rVV10 run on HfPt4Se9Te [P3m1] finished: elastic stiffness c33 = 39.27 GPa, elastic stiffness c44 = 20.51 GPa, VRH Poisson's ratio = 0.255
HSE run on TaB [Cmcm], +1.5% uniaxial strain along [001] finished: frequency of the lowest Γ-point optical mode (negative values denote imaginary frequencies) = 165.3 1/cm
r2SCAN+rVV10 run on Sc-Ti-V-Co compound Sc4TiVCo6 [C2/m] (remark: doubtful) finished: calculated band-gap energy = 0.0 eV
r²SCAN run on manganese indium gallium telluride MnInGaTe4 [I-4] (remark: not the ground state) finished: cell volume per atom = 33 Å³/atom
HSE run on CdSn3TeSSe2 [Amm2], cell parameters taken from CdZn3TeSSe2 finished: electronic DOS in a window of about ±0.2 eV centered on the Fermi energy = 0.247 states/eV per atom
r2SCAN+D3(BJ) run on Br2ICl [C2/m], +1.5% biaxial strain in the (001) plane (remark: doubtful: it relaxed to a cell whose proportions differ from the given one's by over 8%) finished: cell volume per atom = 33 Å³/atom
r²SCAN run on Mo-Ni-Ga compound MoNi2Ga [P4/mmm], cell parameters taken from MoNi2Al finished: c-axis resistivity–mean free path product = 9.678 10⁻¹⁶ Ω m²
SevenNet-0 (machine-learned potential) run on Zn2BiSbO6 [R-3] finished: cell volume per atom = 14 Å³/atom
HSE run on Zn2Mg2SeTe3 [R3m], uniaxially strained by +2% along [11-20] finished: cell parameter a = 4.362 angstrom, unit-cell parameter c = 42.78 angstrom, mass per unit volume = 4.471 g/cm3, average distance from each atom to its closest neighbor = 2.633 angstrom, shortest Se–neighbor distance in the first coordination shell = 2.479 angstrom, first-shell Se bond distance (max.) = 2.641 angstrom
HSE run on K3TaSe3S [Cm] finished: ΔE_f = -1.3 eV/atom
HSE run on Ba-Sr-Au-Ag compound BaSrAuAg [F-43m] finished: electronic DOS in a window of about ±0.2 eV centered on the Fermi energy = 0.682 states/eV per atom, ⟨v_F⟩ = 5.543 10⁵ m/s, Voigt–Reuss–Hill shear modulus = 13.72 GPa, VRH-averaged elastic modulus E = 35.56 GPa, elastic stiffness c11 = 48.92 GPa, elastic stiffness c12 = 19.01 GPa
HISS run on K2SnSeTe [P21/m] finished: effective mass of electrons = 0.33 m0
GGA-PBEsol run on cobalt carbide Co2C [Pnnm], uniaxially strained by -1.2% along [100] finished: electronic DOS in a window of about ±0.2 eV centered on the Fermi energy = 0.900 states/eV per atom, E_strained − E_unstrained = 0.877 meV/atom, σ (uniaxial, tension positive) = -2.695 GPa
DFT-LDA run on cobalt tin silicide Co2SnSi2 [P-3m1] finished: calculated band-gap energy = 0.0 eV
SevenNet-0 (machine-learned potential) run on In4AsBi3 [P-43m] (remark: without LO-TO splitting) finished: highest Γ-point phonon frequency = 175 1/cm
r²SCAN run on paramontroseite VO2 finished: cell volume per atom = 11 Å³/atom [experimental value: volume = 11.21 Å³/atom (diffraction)]
MACE-MPA-0 (machine-learned potential) run on Ta-Mo-Cu-Al compound TaMo2Cu6Al3 [Cmmm] finished: Voigt–Reuss–Hill shear modulus = 57.45 GPa, VRH-averaged elastic modulus E = 154.8 GPa, largest normal-mode wavenumber at the simulation cell's Brillouin-zone center = 318.3 1/cm, excess enthalpy over a mechanical mixture of P4/mmm TaCu2Al and P4/mmm MoCu2Al = -22.67 meV/atom, VRH Poisson's ratio = 0.348, polycrystalline longitudinal sound velocity = 5.334 km/s
SevenNet-0 (machine-learned potential) run on La2IrCuC [P4/mmm] finished: elastic stiffness c44 = 0.51 GPa, VRH Poisson's ratio = 0.427, polycrystalline longitudinal sound velocity = 3.593 km/s, S-wave velocity of the polycrystalline material = 1.279 km/s, θ_D from the mean sound velocity = 153.7 K
PET-MAD-S 1.6 (machine-learned potential) run on barium strontium copper germanide BaSrCuGe [R3m] finished: bulk modulus K = 18 GPa
BEEF-vdW run on iron nitride Fe3N2 [I4/mmm] (remark: not the ground state) finished: electronic DOS in a window of about ±0.4 eV centered on the Fermi energy = 1.096 states/eV per atom, maximum local spin moment = 2.508 μ_B
GGA-PBEsol run on RbYSTe [R3m] (remark: without LO-TO splitting) finished: highest Γ-point phonon frequency = 234 1/cm
HSE06+BSE run on MgS [P42/mnm] finished: n(589 nm) with excitonic effects = 2.226 [experimental value: MgS (Fm-3m): refractive index = 2.268 (at 589 nm, 298 K)]
GFN1-xTB (tight binding) run on Ge5C3 [I-42m] finished: hole conductivity effective mass (directional harmonic mean) = 0.262 m0, Voigt–Reuss–Hill shear modulus = 72.75 GPa, VRH-averaged elastic modulus E = 182.2 GPa, elastic stiffness c11 = 197.6 GPa, elastic stiffness c12 = 84.37 GPa
PET-OMAD-S (machine-learned potential) run on CaGa2Si2 [P63/mmc] finished: ΔE_f = -0.2 eV/atom
PBEsol+DMFT run on hafnium titanium vanadium nitride HfTiVN3 [Imm2] finished: largest persistent d-electron local moment in the paramagnet = 1.598 μ_B, max. instantaneous d moment = 2.252 μ_B, quasiparticle mass enhancement 1/Z = 3.609
GGA-PBEsol run on MgZn2SSe2 [P3m1] finished: cell volume per atom = 18 Å³/atom
MS2 run on YHfPt4Zn2 [P-6m2] finished: electronic DOS in a window of about ±0.2 eV centered on the Fermi energy = 0.394 states/eV per atom
PET-OMAD-S (machine-learned potential) run on yttrium scandium indium nitride Y2ScInN4 [R3m] finished: frequency of the lowest Γ-point optical mode (negative values denote imaginary frequencies) = 93.11 1/cm
HSE run on BaZrS3 [Cmmm] finished: cell volume per atom = 25 Å³/atom
PET-OMat-S (machine-learned potential) run on BaPd2P2 [P4/mmm] finished: ΔE_f = -0.8 eV/atom
r2SCAN+D3(BJ)-ATM run on cesium iridium telluride CsIrTe2 [R-3m], uniaxially strained by +0.75% along [0001] finished: frequency of the lowest Γ-point optical mode (negative values denote imaginary frequencies) = 50.71 1/cm
GGA-PBEsol run on magnesium titanium oxide Mg6TiO8 [Fm-3m] finished: cell volume per atom = 10 Å³/atom